First-principles data

Calculations on the (100) surface of HfPtGe2 [Pmn21] (7.7 Å film) with r²SCAN yield a computed VBM–CBM gap of 0.00 eV.
With PBE, we obtain for the (010) surface of IrMoO5 [Amm2] (7.9 Å film) a mean nearest-neighbour (NN) spacing of 1.874 angstrom, a z_max − z_min of the slab's atomic positions of 7.522 angstrom and a shortest interatomic distance d_min of 1.774 angstrom.
Calculations on a neutral missing P atom (v_{P}) (site 2 of 4) in GaAl2P2As [P1] (periodic cell with 24 atoms) with r²SCAN (remark: doubtful: the moment doesn't fit the electron count, so bands are partly filled on this k-mesh) yield a total spin moment m_s of the cell of 0.887 μB and a maximum local spin moment of 0.098 μB.
Calculations on the calcium iron phosphide CaFe2P2 [I4/mmm] with PBE yield a lattice constant a of 3.829 angstrom, a unit cell dimension c of 9.925 angstrom, a crystallographic density D_x of 4.877 g/cm3, a mean nearest-neighbour (NN) spacing of 2.370 angstrom and a shortest interatomic distance d_min of 2.201 angstrom. In experiments on CaFe2P2 (I4/mmm), a = 3.855, c = 9.985 Å.
With PBE, we obtain for the (100) face of CoFe intermetallic [C2/m] (film 8.5 angstroms in thickness) a mean nearest-neighbour (NN) spacing of 2.399 angstrom, a z_max − z_min of the slab's atomic positions of 7.037 angstrom and a shortest interatomic distance d_min of 2.374 angstrom.
With PBEsol, we obtain for a C dopant on a N site (C_{N}) (site 2 of 3) in ordered Hf0.2Zr0.8N [C2/m] (site fraction 1/15) a lattice constant a of 5.570 angstrom, a lattice parameter b of 16.10 angstrom, a unit cell dimension c of 3.216 angstrom, a doped-site bond distance d_avg, averaged over the 6 nearest neighbours of 2.266 angstrom and an atomic volume change ΔΩ/Ω_0 of 0.554 %.
Calculations on a sheet of ordered W0.5Mo0.5S2 [Pmma] (layer count 3) with LDA yield an E_vac − E_CBM of 4.54 eV.
Calculations on ordered Ga0.2Al0.8P [Cm] with PBEsol yield a lattice constant a of 12.82 angstrom, a lattice parameter b of 3.865 angstrom and a unit cell dimension c of 9.465 angstrom.
With PBE, we obtain for the (11-20) surface of CdNiO2 [P3m1] (8.1 Å film) a magnetization M of 0.50 μB/atom.
Calculations on a sheet of hafnium zirconium sulfide HfZr2S6 [C2/m] (1-layer slab) with HSE06@PBE yield an E_vac − E_CBM of 4.84 eV.
Calculations on ordered Sn0.25Si0.75C [P3m1] with LDA (remark: doubtful: it includes the strain energy of another functional's geometry) yield a ΔH_f of 0.13 eV per atom.
Calculations on ordered Hf1.5Ti1.5MoN2 [C2] with rev-vdW-DF2 (remark: doubtful: it includes the strain energy of another functional's geometry) yield an energy of mixing ΔE_mix (reference states: Ti3MoN2 and Hf3MoN2, both in space group Imm2) of 10.24 meV/atom.
Calculations on a sheet of ordered Ge0.5Si0.5CrSe3 [R3] (1-layer slab) with LDA yield an ionization energy of 5.88 eV.
Calculations on the (11-20) surface of SrGa2H2 [P-3m1] (4.4 Å film) with WC yield an ionization energy of 3.33 eV.
With LDA, we obtain for the (010) face of CoNiGeSi [P21/m] (film 6.5 angstroms in thickness) a density of states N(E) averaged over approximately E_F ± 0.2 eV of 0.725 states/eV per atom.
Calculations on the (11-20) face of wurtzite copper monochloride [P63mc] (film 5.6 angstroms in thickness) with LDA yield a γ_surf of 0.14 J/m2.
With BLYP, we obtain for the (001) surface of W2Mo [I4/mmm] (4.7 Å film) a density of states N(E) averaged over approximately E_F ± 0.2 eV of 1.982 states/eV per atom.
With LDA, we obtain for ordered Hf0.5Zr0.25Ti0.25NBr [Fmm2] (remark: doubtful: it includes the strain energy of another functional's geometry) a ΔH_f of -1.92 eV per atom.
With PBE+D3(BJ), we obtain for a sheet of diantimony tritelluride (Sb2Te3) [R-3m] (1-layer slab) an E_vac − E_CBM of 4.12 eV.
With PBEsol, we obtain for the (100) face of ordered W0.5Mo0.5Si2 [Cmmm] (film 4.6 angstroms in thickness) a density of states N(E) averaged over approximately E_F ± 0.2 eV of 0.743 states/eV per atom.
Calculations on a sheet of rhombohedral graphite (carbon) (layer count 3) with LDA yield a cleavage energy E_cl of 0.13 J/m2.
Calculations on NbW3Se7S [Pm] with PET-OMAD-S (machine-learned potential) (remark: doubtful: it includes the strain energy of another functional's geometry) yield a ΔH_f of -0.57 eV per atom.
With r2SCAN+D3(BJ), we obtain for TiBr3Cl [C2] a crystallographic density D_x of 3.797 g/cm3, a mean nearest-neighbour (NN) spacing of 2.383 angstrom, a lattice constant a of 12.23 angstrom, a lattice parameter b of 7.495 angstrom, a unit cell dimension c of 6.166 angstrom and an angle β between the conventional lattice vectors a and c of 90.35 °.
With PBEsol, we obtain for gallium monophosphide (GaP) an average volume per atom of 20.1 Å^3/atom. In the lab, it shows a volume of 20.24 Å³/atom (diffraction).